Simulation summary

Calculations on LaYAl2O6 (space group P4/mmm) (+0.8% uniaxial strain along [001]) with SevenNet-l3i5 (machine-learned potential) yield a mean atomic volume of 10.7 Å³/atom.

In the lab, unstrained Ni3CdCs4F12 (R-3m) shows a volume of 16.70 Å³/atom (diffraction). With DFT (PBEsol), we obtain for Ni3CdCs4F12 (space group R-3m, rhombohedral) ((0001)-plane biaxial strain: +1.2%) a mean atomic volume of 16.6 Å³/atom.

With DFT (PBE), we obtain for BiGa (space group P63/mmc, hexagonal) a mean atomic volume of 27.0 Å³/atom.

Calculations on VSSe (space group P3m1, trigonal) ((0001)-plane biaxial strain: +2%) with PBE+D3(BJ) yield a mean atomic volume of 18.3 Å³/atom.

Calculations on AlCr2C MAX phase (pressurized to 3 GPa) with DFT-LDA yield a mean atomic volume of 10.4 Å³/atom.

With DFT (PBE), we obtain for NiPdCoFe (space group Pmmm, orthorhombic) a mean atomic volume of 12.4 Å³/atom.

Experiment gives Zn4CsAs3 (P4/mmm) a volume of 23.08 Å³/atom (200 K, diffraction). With r2SCAN meta-GGA, we obtain for Zn4CsAs3 (space group P4/mmm, tetragonal) a mean atomic volume of 23.3 Å³/atom.

Calculations on Ge3Sb2S3Te3 (space group Cm, monoclinic) ((100)-plane biaxial strain: -1.5%) with r2SCAN meta-GGA yield a mean atomic volume of 27.9 Å³/atom.